Simulation summary

NiAl3 in R-3m, +1.5% biaxial strain in the (0001) plane; GGA-PBEsol; calculated bandgap 0.00 eV [measured: unstrained NiAl3 (Pnma): band gap 0 eV (metallic, no gap)]
NaLaPd10 in P6/mmm; GGA-PBEsol; enthalpy of formation -0.25 eV per atom
YbMg2Bi2 in P-3m1, -1.2% biaxial strain in the (0001) plane; SevenNet-0 (machine-learned potential); frequency of the lowest Γ-point optical mode (negative values denote imaginary frequencies) 49.36 cm-1
zinc arsenide in Ia-3, (001) in-plane biaxial strain of +2%, no out-of-plane cell relaxation; B3LYP (remark: doubtful: the step to a band edge, which was taken from another method's bands, may not hold here); calculated minimum direct band gap 1.228 eV [measured: unstrained Zn3As2 (I41/acd): band gap 1.0 eV]
PbGe3 in P3m1; LAK; DOS within ~0.4 eV of E_F 0.136 states/eV per atom
CaF2-type platinum dialuminide, under biaxial strain of +2% in the (001) plane; MACE-MPA-0 (machine-learned potential); frequency of the lowest Γ-point optical mode (negative values denote imaginary frequencies) 211.7 cm-1
BSc2N3 in P3m1; LDA; hole effective mass (harmonic mean over directions) 2.103 m0
GeSi2N4 in P21/m; PBE0@PBE; calculated bandgap 5.82 eV